DFT results

1. MgZn5O6 [Cm]: MACE-MPA-0 (machine-learned potential) volume per atom 12.4 A^3/atom
2. half-Heusler LiAlGe: r2SCAN meta-GGA bulk modulus K 62 GPa
3. monoclinic CdMnSeTe [#8], -0.75% uniaxial strain along [100]: DFT (PBEsol) volume per atom 28.5 A^3/atom
4. rhombohedral CoNiSi₄ [#166], +2% biaxial strain in the (10-10) plane: GFN1-xTB (tight binding) volume per atom 14.5 A^3/atom
5. trigonal MoSeTe [#164]: LDA (VWN) calculated bandgap 0.41 eV
6. monoclinic Li₆Hf₂O₇ [#15]: DFT (PBE) calculated bandgap 4.47 eV
7. rock-salt LaAs [Fm-3m], -3.6% biaxial strain in the (001) plane: r2SCAN meta-GGA volume per atom 28.0 A^3/atom [experiment: unstrained LaAs (Fm-3m): volume 29.09 Å³/atom (diffraction)]
8. tetragonal Re₃Ir [#139], +2% biaxial strain in the (001) plane, other dimensions held: DFT (PBEsol) DOS near E_F (about ±0.2 eV) 0.799 states/eV per atom, ⟨v_F⟩ 5.428 10⁵ m/s, strain energy per atom 31.59 meV atom⁻¹, ⟨σ_∥⟩ (tension positive) 16.62 GPa
9. rhombohedral YTaS₂ [#166]: DFT-LDA DOS near E_F (about ±0.2 eV) 0.877 states/eV per atom, ⟨v_F⟩ 3.809 10⁵ m/s
10. tetragonal TiVO₄ [#119]: RPBE DOS near E_F (about ±0.2 eV) 0.552 states/eV per atom, maximum local spin moment 0.807 Bohr magnetons
11. GaAlSb2 [C2/m], -2% biaxial strain in the (001) plane: DFT (PBE) (remark: doubtful) strain energy per atom 7.170 meV atom⁻¹
12. Co2PdNiGe4 [Pm]: PET-OMat-S (machine-learned potential) volume per atom 14.2 A^3/atom
13. monoclinic ordered TiS₁.₇₅Te₀.₂₅ [#6], +1% biaxial strain in the (001) plane: PBE+D3(BJ) volume per atom 19.6 A^3/atom
14. cubic WSe₃ [#221]: DFT (PBE) volume per atom 30.3 A^3/atom
15. Fe5Ni [P-6m2]: DFT (PBEsol) (remark: not the ground state) calculated bandgap 0.00 eV
16. orthorhombic InAl₂Sb₂As [#44]: PET-OMat-S (machine-learned potential) Hill-averaged shear modulus G_H 26.87 GPa, Young's modulus E in the Hill approximation 68.24 GPa
17. tetragonal HfZrSi₂O₈ [#119], -2.4% uniaxial strain along [100]: PET-MAD-S 1.6 (machine-learned potential) volume per atom 10.7 A^3/atom
18. rock-salt PaC: DFT-LDA DOS near E_F (about ±0.2 eV) 0.816 states/eV per atom, ⟨v_F⟩ 4.833 10⁵ m/s
19. rhombohedral Fe₂Pt₃ [#166], -1% biaxial strain in the (0001) plane: DFT-LDA a 2.687 Å, c-axis length 32.34 Å, theoretical density 17.17 g cm⁻³, mean NN distance 2.553 Å, minimum distance from Pt to its nearest neighbors 2.572 Å, longest Pt bond length in the first coordination shell 2.841 Å
20. trigonal ZrWMo₄N₆ [#156], -1.5% uniaxial strain along [1-100]: CHGNet 0.3.0 (machine-learned potential) strain energy per atom 1.405 meV atom⁻¹, stress along the uniaxial loading direction (positive for tension) -2.945 GPa
21. BaSrHf2O6 [P4/mmm], -1.5% biaxial strain in the (110) plane: DFT (PBEsol) volume per atom 13.8 A^3/atom
22. RbN2 [I4/mmm]: DFT-LDA lowest q = 0 optical phonon frequency ν_opt (minus sign if imaginary) 196.0 cm-1
23. trigonal SnGeSSe₃ [#156]: DFT (PBE) (remark: doubtful: it includes the strain energy of another functional's geometry) formation energy per atom -0.21 eV atom⁻¹
24. trigonal SnPt₂Te₆ [#164]: DFT-LDA DOS near E_F (about ±0.2 eV) 0.478 states/eV per atom